DFT results

Formula; Symmetry; System; expt.; Theory; Result
K2CoVO4(OH); Ama2; -; -; r²SCAN+U; magnetic moment 0.00 μ_B/atom
LuAgH2; P4mm; -; -; r²SCAN; volume 13.0 Å³ per atom
Ga(SO4)F; Cm; -; -; r²SCAN; r2SCAN-calculated ε_inf 2.49
Li2Mn3CuP3; P4/nmm; -; -; r²SCAN; "theoretical density 3.94 g/cc; energy above the lowest-energy combination of other phases 5 meV/atom; E_coh 3.62 eV/atom"
Mg2BiI; I-42d; -; -; GGA-PBE; volume 38.7 Å³ per atom
ZnGaSbTe; P3m1; temperature: 300, doping: 20; -; scattering in proportion to the density of states in r²SCAN with spin-orbit coupling; "Seebeck coefficient at room temperature and an electron concentration of 10²⁰ cm⁻³ with a scattering rate proportional to the density of states 63 μV/K; thermopower at p = 10²⁰ cm⁻³ and T = 300 K with a scattering rate proportional to the density of states -22 μV/K"
Rb2CrW2O8; C2/m; -; -; r²SCAN; "maximum local magnetic moment 3.03 μ_B; Js 0.00 T; energetic preference for ferromagnetism over the lowest-lying alternative ordering -7 meV per magnetic atom"
Mg2SeS; I-42d; -; -; HSE06; "calculated minimum direct band gap 3.94 eV; theoretical density 2.70 g/cc; energy above the lowest-energy combination of other phases 18 meV/atom"
Sr2Sn; Pnma; -; density = 4.29 g/cm³ (NiSiTi type, X-ray diffraction); r²SCAN; "theoretical density 4.25 g/cc; energy above the lowest-energy combination of other phases -66 meV/atom; E_coh 3.04 eV/atom"
Zr8O3; I4/mmm; -; -; r²SCAN; volume 17.2 Å³ per atom
cubic double perovskite Sr2MnMoO6; -; -; density = 5.516 g/cm³ ((NH4)3FeF6 type, X-ray density); HSE06; "calculated minimum direct band gap 1.94 eV; theoretical density 5.46 g/cc"
Y2Fe3Co14; R-3m; -; -; r²SCAN; "maximum local magnetic moment 2.78 μ_B; Js 1.49 T; absolute spin polarisation at the Fermi level 71 %; energetic preference for ferromagnetism over the lowest-lying alternative ordering 108 meV per magnetic atom"
RuSi4P4; P1; -; -; r²SCAN+rVV10; enthalpy of formation -0.42 eV/atom
NaLi5(CO3)3; P1; compare: mixture; -; PBEsol against the same mixture; PBEsol decomposition energy ΔE_decomp (compound minus competing-phase mixture) 19 meV/atom
BaSrI4; Pmn21; -; -; r²SCAN+rVV10; "theoretical density 5.02 g/cc; energy above the lowest-energy combination of other phases 13 meV/atom; E_coh 3.67 eV/atom"
CsSbF6; P63/mmc; -; -; HSE06; "calculated minimum direct band gap 8.14 eV; theoretical density 2.59 g/cc; energy above the lowest-energy combination of other phases 9 meV/atom"
Pt5GaP; P4/mmm; -; -; r²SCAN; volume 15.1 Å³ per atom
Tl2Hg3Te4; C2/c; -; -; mBJ; calculated difference between the lowest direct gap and the fundamental band gap in mBJ 0.00 eV
V2O3; C2/m; -; V2O3 (R-3c): volume = 9.91 Å³/atom (diffraction); r²SCAN; volume 13.5 Å³ per atom
K2Ni3F9; Cmmm; -; -; r²SCAN+U; enthalpy of formation -2.43 eV/atom
Ga4SiS4; I-4; -; -; r²SCAN; B0 46 GPa
HgO; Pnma; -; -; GGA-PBE; magnetic moment 0.00 μ_B/atom
Ba3SiTeS4; Pnma; -; -; HSEsol; enthalpy of formation -1.89 eV/atom
Li5Ni2F12; P312; -; -; r²SCAN+U; volume 9.4 Å³ per atom